First-principles data

crystal, space group, functional, volume [Å³/atom], observed
Hf11Ge2N10, "R-3m, rhombohedral", r2SCAN, 12.6, -
Sc2Fe2I, "P63/mmc, hexagonal", r2SCAN, 20.3, -
ErRe2, P63/mmc, r2SCAN, 18.2, -
Hf9V11Si10, "Pmm2, orthorhombic", r2SCAN, 15.6, -
Fe2CoNiP8, "P1, triclinic", r2SCAN, 13.0, -
PbS3, P-421m, r2SCAN+rVV10, 22.0, -
Cs4In3AlSi2P8, "P222, orthorhombic", r2SCAN+rVV10, 28.8, -
Mg9In2O12, "C2/m, monoclinic", r2SCAN, 10.3, -
In3AlP4, P-43m, r2SCAN, 24.3, -
Li4ZnN2, R-3m, r2SCAN, 10.2, -
GdAg15Al7[BO3(OH)](BO4)7, "P1, triclinic", r2SCAN, 10.9, -
Lu7Pt16Cu8Be, "Imm2, orthorhombic", r2SCAN, 15.7, -
Hf2W3Al, "P-43m, cubic", r2SCAN, 18.0, -
Cs3BiSe4, "Pnma, orthorhombic", r2SCAN+rVV10, 42.9, -
Ir2ReO6, P42/mnm, r2SCAN, 10.8, -
dimolybdenum trioxide, "Pbcn, orthorhombic", r2SCAN+U, 11.6, -
KSiIO6, "P312, trigonal", r2SCAN+rVV10, 13.7, -
Co16Al14SiB, Cm, PBEsol, 10.9, -
PbTiSnO6, "Pca21, orthorhombic", r2SCAN+rVV10, 11.7, -
Cs2Li6HfTe6, "R-3, rhombohedral", r2SCAN+rVV10, 33.8, -
Mn3Co4Ge6, "Cmm2, orthorhombic", r2SCAN, 13.3, -
scandium sesquitelluride, "P-31c, trigonal", r2SCAN+rVV10, 29.9, "Sc2Te3 (Fddd): volume = 29.41 Å³/atom (298 K, diffraction)"
K2Ba5Mg3H18, "R-3m, rhombohedral", r2SCAN, 15.5, -
RbB4CN3, Pccn, r2SCAN, 14.3, -